Computed values

Pd4Pt11Hg2Bi12Te2 (R-3m) | r²SCAN+rVV10 | net magnetic moment 0.00 μB/atom
WRu2Os (Cmcm) | DFT (r2SCAN) | shear modulus 192 GPa | Young's modulus 488 GPa
SrGe4O9 (P321) | DFT (r2SCAN) | calculated band gap 4.05 eV
BaCa2H5F(10-10) (P-62m) | DFT (r2SCAN) | ionization energy 5.13 eV
Cd2Al6Te11 (P21) | hybrid DFT (HSE06) | calculated band gap 2.06 eV
BiScTe3 (R3m) | r²SCAN, for its lowest face | surface energy 0.07 J/m²
SrCe2O4 (Pnma) | hybrid DFT (HSE06) | calculated least direct gap 2.12 eV | calculated band gap with spin-orbit coupling 2.00 eV
AgMg8Cd7Te16 (P1) | DFT (r2SCAN) | net magnetic moment 0.00 μB/atom
Hf3SbN2 (P6_3/mmc) | DFT (r2SCAN) | net magnetic moment 0.00 μB/atom
Ca3RuO (Pm-3m) | DFT (r2SCAN) | shear modulus 42 GPa | Young's modulus 101 GPa
SrCu9Si4(001) (I4/mcm) | DFT (r2SCAN) | work function 3.15 eV
K3LaIrO6 (R-3c) | PBEsol, with faces that a learned potential relaxed and DFT didn't | formation energy of a 5 nm particle, from slabs that a learned potential relaxed and DFT didn't -1.658 eV per atom
RbYTi2O6 (P4/mmm) | DFT-PBEsol | shear modulus 37 GPa | Young's modulus 97 GPa
Ca3N2 (P-1) | hybrid DFT (HSE06) | calculated band gap 1.07 eV; vs lab value: Ca3N2 (α, anti-bixbyite, Ia-3): band gap = 1.55 eV
Ni3Te4 (P-3m1) | DFT (r2SCAN) | volume 20.7 Å³/atom
In33Bi31O (Pm) | r²SCAN+rVV10 | volume 30.2 Å³/atom
Tl4Ru4O13 (Pmma), neutral O vacancy | DFT (r2SCAN) | change of the net moment by a vacancy 0.23 μB
Pt2Sn3 (P6_3/mmc) | DFT (r2SCAN) | net magnetic moment 0.00 μB/atom
LiCaPO4 (I-4) | a hybrid's calculation of manganese's light (HSE06 ΔSCF on r²SCAN+U's structure, scaled to measurement) | energy of Mn²⁺'s emission 2.18 eV
Ag2MgSiSe3S (Cm), As substitutional on Se | r²SCAN, against HSE06's band edges | defect's donor level, below the conduction-band bottom 1.68 eV | defect's deepest level, from the nearer band edge 0.71 eV | dopant acceptor level above the valence-band top 1.19 eV
TlIn7N8 (P3m1), (11-20) surface | r²SCAN+rVV10 | surface energy 1.64 J/m2
Ba24AuZr5O36 (P-1) | r²SCAN, from the elastic constants | longitudinal sound speed of a polycrystal 4.63 km/s | shear sound speed of a polycrystal 2.48 km/s | Debye temperature from the elastic constants 310 K
NaScTiO4 (Pnma), element: Na, temperature: 600, vacancies: 2 | PET-MAD corrected by r²SCAN, by classical dynamics (remark: an upper limit) | log10 of Na's tracer diffusion coefficient (or its upper limit) at 600 K with 2% of its sites empty, in dynamics under a potential corrected by DFT -7.79 cm²/s | log ionic conductivity of Na (or its upper limit) at 600 K with 2% of its sites empty -3.21 log₁₀ of S/cm
Na5Ca4V4O17 (I-4) | r²SCAN+U (remark: the magnetic order is undecided) | largest atomic moment 0.84 μB | magnetisation 0.03 T | lead of parallel spins over the best other order -1 meV per magnetic atom